crystal  symmetry  theory  result  expt.
Ga4GeS4  Pa-3  r2SCAN+rVV10  volume per atom 21 Å3/atom  -
zeta-niobia  -  HSE06, of the electrons alone, at long wavelengths  refractive index anisotropy (Δn) 0.244; n 2.256  refractive index = 2.64 (B, at 632.8 nm)
cubic NH$_{4}$NaI$_{2}$  F-43m  r2SCAN+rVV10  net spin moment 0.0 μB per atom  -
γ-Na2BeF4  Pnma  Boltzmann equation in r2SCAN  off-diagonal fraction κ$_{OD}$/κ$_{L}$ at 300 K (BTE, r2SCAN) 20 %; isotropic average of the lattice thermal conductivity tensor at 300 K (Boltzmann transport, r2SCAN meta-GGA) 2.56 W/(m K); lattice thermal conductivity anisotropy κ$_{max}$/κ$_{min}$ at 300 K (r2SCAN) 1.7; lowest directional κ$_{L}$ at 300 K (r2SCAN) 1.84 W/(m K); r2SCAN average phonon linewidth-to-frequency ratio at 300 K 4.2 %  -
orthorhombic Pd$_{2}$MgCa$_{2}$  Immm  DFT-r2SCAN  theoretical E$_{g}$ 0.0 eV  -
rhombohedral ZnMo$_{3}$Ti$_{4}$  R-3m  DFT-r2SCAN  density ρ 7.11 g cm⁻³; cohesive energy (E$_{coh}$) 4.66 eV/atom; density of states at the Fermi level 0.808 per eV per atom  -
rhombohedral LaNaTe$_{2}$  R-3m  DFT-HSE06  volume per atom 35 Å3/atom  -
monoclinic rubidium tetrabromoaurate(III)  P2$_{1}$/c  r2SCAN+rVV10  ΔE$_{f}$ -0.9 eV/atom  formation enthalpy = -497.5 kJ/mol (isoperibol solution calorimetry)